Computed values

Formula & Space group & System & Functional & Mean atomic volume [Å^3/atom] & measured \\
\hline
PbAl2Si2O8 & P-3 & - & MACE-MPA-0 (machine-learned potential) & 14.4 & - \\
rhombohedral NaScPb2O6 & No. 146 & -0.5% biaxial strain in the (10-10) plane & GGA-PBEsol & 13.2 & - \\
triclinic Cd2Zn4SeS5 & No. 1 & - & r²SCAN & 21.9 & - \\
orthorhombic TaNb3Mo4 & No. 47 & - & HSE & 16.5 & - \\
rhombohedral NaMoCl6 & No. 148 & +2% uniaxial strain along [0001] & DFT-LDA & 22.4 & - \\
tetragonal Cu2CaGeTe4 & No. 121 & - & HSE & 30.6 & - \\
open-framework Si (Si24) & Cmcm & +1.6% uniaxial strain along [010] & spline MEAM (force field) & 21.1 & unstrained Si (Fd-3m): volume = 20.02 Å³/atom (300 K, diffraction) \\
cubic SrGeBr6 & No. 225 & - & PET-MAD-S 1.6 (machine-learned potential) & 41.4 & - \\
Zn5S2SeTe2 & Cm & +1% biaxial strain in the (001) plane & GGA-PBEsol & 23.3 & - \\
rhombohedral CdBi2PbO6 & No. 146 & - & r2SCAN+rVV10 & 15.0 & - \\
cubic TiNiCuZn & No. 216 & - & PET-OMat-S (machine-learned potential) & 13.0 & - \\
tetragonal Ti2Ru3RhAl2 & No. 119 & - & GGA-PBEsol & 13.6 & - \\